Simulation summary

## Mg2Pb (Fm-3m)
r²SCAN0 results
isotropic shear modulus: 36.5 GPa
isotropic modulus of elasticity E: 86.2 GPa
isotropic Poisson's ratio: 0.182
elastic modulus C11: 87.6 GPa
elastic modulus C12: 24.0 GPa
elastic modulus C13: 24.0 GPa
observed: shear modulus = 28.3 GPa, Young's modulus = 68.2 GPa, Poisson's ratio = 0.21, C11 = 71.7 GPa, C12 = 22.1 GPa

## hexagonal Mn3Ge
HSE06+D3 results
Mn spin moment: 4.21 Bohr magnetons
observed: ordered moment = 2.2 μB (for Mn, give or take 0.1, at 10 K, by polarised neutron diffraction, on a single crystal)

## LuNi (Pnma, no. 62)
PBE results
ΔH_f: -0.49 eV per atom
observed: formation enthalpy = -94.59 kJ/mol (powder, high-temperature direct synthesis calorimetry)

## L12 LuPt3 (Pm-3m, no. 221)
B3LYP results
magnetization M: 0.00 μ_B/atom

## cubic Laves phase LuFe2
HSE06+D3 results
mean atomic volume: 16.3 Å³ per atom

## NaAl11O17 (P63/mmc)
HSE06 results
ΔH_f: -3.08 eV per atom

## Heusler Co2TiGa
PET-OMat (a learned potential that was trained on PBE), at its own relaxed structure and not DFT's results
mean atomic volume: 12.3 Å³ per atom
observed: volume = 12.47 Å³/atom (diffraction)

## BaGa2Ge2O8 (P21/c, no. 14)
PBE results
electronic dielectric constant: 3.07

## cubic boron monoarsenide
BLYP results
remark: without LO-TO splitting
maximum zone-center phonon frequency (no LO-TO splitting): 653 cm⁻¹
observed: highest zone-centre phonon = 698 cm⁻¹ (zinc blende, single crystal, 294 K, Raman spectroscopy)

## CdI2-type zirconium(IV) selenide, geometry optimized at the r²SCAN+rVV10 level
QSGW with the vertex results
calculated band-gap energy: 1.28 eV
observed: band gap = 1.2 eV (1T)

## CaGa2O4 (Pna21)
PBE results
ΔH_f: -2.21 eV per atom

## SnGeS3 (P21/c, no. 14)
revPBE results
remark: it relaxed far from the starting structure
calculated band-gap energy: 1.95 eV
observed: band gap = 2.23 eV

## K2Au2SnS4 (P-1), on the r2SCAN+rVV10 structure
evGW0 results
calculated band-gap energy: 3.43 eV
observed: band gap = 2.78 eV

## europium(II) tungstate (I41/a, no. 88)
PBEsol+U results
remark: on the crystal relaxed again in that, with a U of 8.8 eV on Eu and 6.2 eV on W
ε_s: 10.2
observed: static permittivity = 7.3 (scheelite type, at 450 kHz)

## GdAl2 (Fd-3m, no. 227)
AM05 results
elastic modulus C33: 175 GPa
elastic modulus C44: 63.7 GPa
elastic modulus C66: 63.7 GPa
observed: C44 = 64.61 GPa (4 K, measured elastic constants)

## rhombohedral bismuth(III) iodide
r²SCAN+D4 results
cell length a: 7.610 Å
unit-cell parameter c: 21.130 Å
observed: a = 7.52, c = 20.7 Å